When Sn (I41/amd) is measured, the volume is 27.06 Å³/atom (298 K, diffraction). At the DFT-PBE level, white tin (tin) shows a volume of 28 Å³ per atom.
At the PET-MAD-S 1.6 (machine-learned potential) level, Bi₂LuO₄Cl [P4/mmm] shows a mean lattice thermal conductivity at 300 K of 5.152 W/(m K), a lattice thermal conductivity across the c axis at 300 K of 7.281 W/(m K), a lattice thermal conductivity along the c axis at 300 K of 0.893 W/(m K) and a mean lattice thermal conductivity at 300 K with a single isotope of each element of 5.177 W/(m K).
At the DFT-PBEsol level, delafossite silver indium oxide [R3̄m] shows an elastic constant C33 of 320.7 GPa, an elastic constant C44 of 11.12 GPa and a Poisson's ratio (Hill average) of 0.383.
Experimentally, unstrained CaSi2 (P-3m1) has a volume of 22.25 Å³/atom (diffraction). At the DFT-PBEsol level, 3R-calcium disilicide [R3̄m] (uniaxial [11̄00] strain of +1.2%) shows a volume of 22 Å³ per atom.
According to DFT-PBEsol, hexagonal ReB2 [P63/mmc] (at 12 GPa) has a phonon-limited resistivity at 300 K of 5 μΩ cm.
Experimentally, Ag (Fm-3m) at ambient pressure has a volume of 16.87 Å³/atom (diffraction). According to PET-OMAD-S (machine-learned potential), Ag (silver) (under 1.5 GPa) has a volume of 16 Å³ per atom.
According to DFT-r2SCAN, O3-ScNaO₂ (ε_biax = +1% in the (0001) plane) has an energy relative to the unstrained cell of 2.287 meV/atom and a mean in-plane stress, positive in tension of 3.286 GPa.
According to DFT-PBEsol, NbTa2C3 [I4/mmm] (on the lattice of ZrTa2C3) has a density of states within about 0.2 eV of the Fermi level of 0.295 states/eV per atom, a Drude plasma energy (mean over directions) of 6.771 eV, a Drude plasma energy (in the basal plane) of 7.731 eV, a Drude plasma energy (along c) of 4.244 eV, a resistivity times mean free path, ρλ (mean over directions) of 9.084 10⁻¹⁶ Ω m² and a resistivity times mean free path, ρλ (in the basal plane) of 7.047 10⁻¹⁶ Ω m².
As measured, unstrained YC2 (I4/mmm) has a volume of 13.95 Å³/atom (diffraction). According to DFT-PBEsol, tetragonal yttrium dicarbide (uniaxial [001] strain of -2%) has a volume of 13 Å³ per atom.
According to PET-OMAD-S (machine-learned potential), KNa3F4 [Pm-3m] has a shear modulus (Hill average) of 25.43 GPa, a Young's modulus (Hill average) of 63.58 GPa, a highest zone-centre vibration of the computed cell of 350.8 cm⁻¹, an energy of mixing from NaF and KF in the Fm-3m structure of 61.45 meV/atom, a Poisson's ratio (Hill average) of 0.250 and a longitudinal speed of sound in a polycrystal of 5.389 km/s.
At the DFT-PBE level, CuZnY₂ [Fm3̄m] shows a calculated band gap of 0.0 eV.
At the Stillinger-Weber (force field) level, wurtzite mercury sulfide shows an energy relative to the zinc blende structure of 0.00 meV/atom.
According to PET-OMAD-S (machine-learned potential), ordered YZn₀.₅Hg₀.₅ [Fm3̄m] has a shear modulus (Hill average) of 28.80 GPa, a Young's modulus (Hill average) of 75.34 GPa, a highest zone-centre vibration of the computed cell of 150.7 cm⁻¹, an energy of mixing from YZn and YHg in the Pm-3m structure of 9.520 meV/atom, a Poisson's ratio (Hill average) of 0.308 and a longitudinal speed of sound in a polycrystal of 3.626 km/s.
According to DFT-PBEsol, RuCuAg₂ [P3m1] has a volume of 15 Å³ per atom.
At the DFT-PBEsol level, fcc calcium (strained +1.5% in shear between [001] and [110]) shows a density of states within about 0.2 eV of the Fermi level of 1.238 states/eV per atom, a Drude plasma energy (mean over directions) of 4.111 eV, a resistivity times mean free path, ρλ (mean over directions) of 11.71 10⁻¹⁶ Ω m², an energy relative to the unstrained cell of 0.412 meV/atom and a shear stress of 0.225 GPa.
Measurements on unstrained ZnS (F-43m) find a band gap of 3.7 eV (295 K, optical transmission). According to GW (G0W0@PBE), zincblende zinc sulfide (uniaxial [111] strain of +1.5%) has a calculated smallest direct gap of 3.299 eV.
At the DFT-PBE level, LuLiO₂ [I4₁/amd] shows a volume of 12 Å³ per atom.
Experimentally, ZnTe (F-43m) has a band gap of 2.39 eV (2 K). According to HSEsol, ZnTe (zinc telluride) has a calculated band gap of 2.1 eV.
In the lab, Sr3NSb (Pm-3m) shows an optical gap of 1.15 eV (at an unstated temperature, by diffuse reflectance, on a powder). At the HSE06@PBE level, antiperovskite Sr₃NSb (lattice fixed to that of Sr₃NBi) shows a calculated band gap of 1.2 eV.
At the DFT-PBEsol level, Ga₃P₂As [I4̄m2] shows an electron effective mass of 0.09 electron masses.
At the DFT (LDA) level, ordered LiAl₀.₅Ga₀.₅Te₂ [I4̄] shows a longitudinal speed of sound in a polycrystal of 3.334 km/s, a transverse speed of sound in a polycrystal of 1.709 km/s and an elastic Debye temperature of 186.9 K.
At the DFT-PBEsol level, rocksalt lead selenide [Fm3̄m] (ε_biax = +1.5% in the (001) plane) shows a lowest optical phonon at the zone centre (negative if imaginary) of 22.24 cm⁻¹.
Experiment gives unstrained In (I4/mmm) a resistivity of 8 μΩ cm (polycrystal, 273 K, handbook value). At the DFT-PBEsol level, body-centered tetragonal indium (uniaxial [100] strain of -1.2%) shows a phonon-limited resistivity at 300 K of 8 μΩ cm.
At the PET-OMat-S (machine-learned potential) level, NaLiS [Imm2] shows a volume of 20 Å³ per atom.
In experiments on CoAl (Pm-3m), the formation enthalpy is -110 kJ/mol (thermochemical measurement). According to DFT-PBEsol, B2 cobalt aluminide [Pm3̄m] has a formation energy of -0.6 eV per atom.
At the DFT-r2SCAN level, B1 lead sulfide (ε_biax = +1% in the (001) plane) shows an energy relative to the unstrained cell of 2.312 meV/atom and a mean in-plane stress, positive in tension of 1.415 GPa.
According to PET-OMAD-S (machine-learned potential), BaHg [R-3m] has an elastic constant C44 of 13.05 GPa, a highest zone-centre vibration of the computed cell of 76.70 cm⁻¹, a Poisson's ratio (Hill average) of 0.276, a longitudinal speed of sound in a polycrystal of 2.360 km/s, a transverse speed of sound in a polycrystal of 1.313 km/s and an elastic Debye temperature of 133.9 K.
Experimentally, HgSe (F-43m) has a density of 8.266 g/cm³ (tiemannite). At the DFT-PBEsol level, tiemannite (mercury selenide) (remark: doubtful) shows a density of 7.999 g/cm³.
According to DFT (LDA), B₃Sb₂As [Imm2] has a volume of 16 Å³ per atom.
According to HSE06@PBE, BaCO3 [R3m] (+4.5% uniaxial strain along [0001]) has a calculated band gap of 6.3 eV.
At the DFT (LDA) level, CsCl-type PdMg [Pm3̄m] (remark: doubtful: the k-mesh, or the interpolation on it, may be too coarse) shows a density of states within about 0.2 eV of the Fermi level of 0.444 states/eV per atom and a mean Fermi velocity of 7.775 10⁵ m/s.
According to DFT-r2SCAN, TiBr2 [Fm-3m] has a lowest optical phonon at the zone centre (negative if imaginary) of 139.5 cm⁻¹.